Computed values

[PET-OMat-S (machine-learned potential)] LuTaSe4 (P2/c): volume = 24.8 A^3/atom
[r²SCAN+D3(BJ)] SnTaSTe₃ (P3m1, No. 156): electronic density of states near the Fermi level (within about 0.2 eV) = 0.741 states/eV per atom
[GFN1-xTB (tight binding)] 1T-NbS₂, uniaxially strained by +1.2% along [1-100]: volume = 15.4 A^3/atom
[PBEsol] Ti₂RuAl₂ (R3m, No. 160): ρ = 5.348 g cm⁻³, average nearest-neighbor distance = 2.669 angstrom, a-axis lattice constant = 2.886 angstrom, average distance from the Ru site to its 6 nearest neighbors = 2.571 angstrom
[vdW-DF2] In (Im-3m): volume = 34.2 A^3/atom [lab value: In (I4/mmm): volume = 26.02 Å³/atom (diffraction)]
[r2SCAN] Pb₂ZrHfO₆ (P4mm, No. 99): volume = 14.3 A^3/atom
[vdW-DF-C09] MoGa (I4₁/amd, No. 141) (remark: doubtful: it includes the strain energy of another functional's geometry): E_f = 0.18 eV per atom
[PET-OMat-S (machine-learned potential)] CoNi₅ (C2/m, No. 12), under biaxial strain of +2% in the (001) plane, other dimensions fixed: energy relative to the unstrained structure = 12.15 meV/atom, mean in-plane stress σ∥ (positive = tensile) = 8.592 GPa
[r2SCAN] ZrZnPbAl (Pmmm, No. 47), under biaxial strain of -1.6% in the (001) plane: electronic density of states near the Fermi level (within about 0.2 eV) = 0.403 states/eV per atom, energy relative to the unstrained structure = 3.611 meV/atom, mean in-plane stress σ∥ (positive = tensile) = -1.878 GPa
[PBEsol] Au₃AgIn₃Sb₂ (I-4m2, No. 119): volume = 23.5 A^3/atom
[PET-OMAD-S (machine-learned potential)] Zr4B3C (Pm-3m): lowest ω_opt(Γ) (< 0 if imaginary) = 167.4 cm-1
[r2SCAN] ordered Cd₀.₅Zn₀.₅O (I4₁/amd, No. 141), P = 10 GPa: calculated lowest direct bandgap = 2.134 eV
[PBEsol] SrAg₃ (P6₃/mmc, No. 194): E_f = -0.18 eV per atom
[DD-PBE0] C₄H₁₂Si (Pnma, No. 62), P = 8 GPa: calculated lowest direct bandgap = 9.447 eV
[r2SCAN] HfZrV₆N₈ (Fmmm, No. 69): volume = 9.6 A^3/atom
[r2SCAN] Rh5Pt (P4/mmm): electronic density of states near the Fermi level (within about 0.4 eV) = 1.373 states/eV per atom